crystal; symmetry; system; method; remark; result; experiment
Bi2Se2IBr; Pm; uniaxial [001] strain of +1.6%; HSE06+D3; -; softest optical mode frequency at q = 0 (negative if unstable) 38.29 cm-1; -
Ge5C3; R3m; -; GFN1-xTB (tight binding); without LO-TO splitting; ω_max(Γ) 1019 cm-1; -
Ni4W; I4/m; -; PBEsol; -; V/N 11.3 Å³/atom; volume = 11.67 Å³/atom (diffraction)
GaAl3P2Bi2; R3m; -1.5% biaxial strain in the (0001) plane; r2SCAN+SOC; -; V/N 25.3 Å³/atom; -
Zr2Mo3N5; P-6m2; -; HSE12s; -; mean density of states in a window of roughly ±0.2 eV centred on E_F 0.401 states/eV per atom; -
Ti2VC3; P4/mmm; -; HSE06; doubtful: it includes the strain energy of another functional's geometry; formation energy -0.86 eV atom⁻¹; -
NaLi2SbBr6; R-3; -; r2SCAN+D3(BJ)-ATM; -; low-frequency dielectric constant 11.9; -
Na2Ge2O5; C2/m; -; PBE0; -; computed band gap 4.62 eV; -
Mo4S7Se; Cm; -; HSE06+D3(BJ); doubtful; average electron effective mass 0.50 m_0; -
Sr2PdZn; R3m; -; HSE06; doubtful; Fermi velocity averaged over the Fermi surface 6.119 10⁵ m/s; -
LiAuSi2; P-6m2; -; PET-MAD-S 1.6 (machine-learned potential); -; softest optical mode frequency at q = 0 (negative if unstable) 19.87 cm-1; -
SrNiF6; R-3m; (11-20) in-plane biaxial strain of -1.5%; PBEsol; -; "softest optical mode frequency at q = 0 (negative if unstable) -45.77 cm-1; orientationally averaged electronic relative permittivity ε_r,∞ 3.388; polarization-averaged long-wavelength refractive index 1.841"; -
NbFe4Pd; F-43m; -; vdW-DF-cx; -; total magnetic moment per atom 1.23 μB/atom; -
Cu2CaGeTe4; I-42m; -; r2SCAN; -; formation energy -0.46 eV atom⁻¹; -
BaIr; R-3m; P = 6 GPa; r2SCAN; -; "Fermi velocity averaged over the Fermi surface 2.776 10⁵ m/s; max. atomic spin moment m_s 0.000 μB"; -
InGaSTe; P-3m1; (0001) in-plane biaxial strain of -0.5%; HSEsol; -; computed band gap 0.42 eV; -
InAlPSb; Cm; -; r2SCAN; -; "lattice constant a 14.19 angstrom; lattice parameter b 4.244 angstrom; lattice parameter c 7.360 angstrom; density 4.482 g/cc; mean nearest-neighbour distance 2.510 angstrom; conventional unit-cell parameter β 99.99 °"; -
Zr3GaN; Cmcm; -; vdW-DF-cx; doubtful: it includes the strain energy of another functional's geometry; formation energy -1.26 eV atom⁻¹; -
LuGaO3; Imma; -; HSE06; -; "density 8.888 g/cc; mean nearest-neighbour distance 2.011 angstrom; lattice constant a 5.326 angstrom; lattice parameter b 7.762 angstrom; lattice parameter c 5.290 angstrom; average Ga-site bond length (6 nearest neighbors) 1.979 angstrom"; LuGaO3 (phase not stated): density = 8.8 g/cm³
MgCuZn3O5; Imm2; -; SOGGA; -; "mean density of states in a window of roughly ±0.2 eV centred on E_F 0.290 states/eV per atom; spin polarization P close to the Fermi level -75.92 %; max. atomic spin moment m_s 0.579 μB"; -
In3Al2P4As; R3m; -; PET-MAD-S 1.6 (machine-learned potential); without LO-TO splitting; ω_max(Γ) 444 cm-1; -
Al2S2Se; Immm; -; rev-vdW-DF2; -; "shear sound speed (polycrystalline) 3.744 km s⁻¹; Debye temperature from elastic constants 457.9 K"; -
ScPt2Ag; P4/mmm; -; HSE06; without LO-TO splitting; ω_max(Γ) 252 cm-1; -
Ca2ZnTe3; P-3m1; -; r2SCAN+D4; -; computed minimum direct band gap 1.718 eV; -